Sr3AlAs3 (space group Cmce)
functional: r2SCAN meta-GGA
lattice constant a: 19.22 Å
lattice constant b: 6.597 Å
lattice constant c: 12.74 Å
density: 4.231 g/cm³
mean distance to the nearest neighbour: 2.772 Å
shortest distance from Sr to its first shell of neighbours: 3.132 Å
expt.: a = 19.149, b = 6.565, c = 12.687 Å (200 K, diffraction, on the paper's own axes); Sr3AlAs3 (orthorhombic): density 4.29 g/cm³ (200 K, from X-ray cell)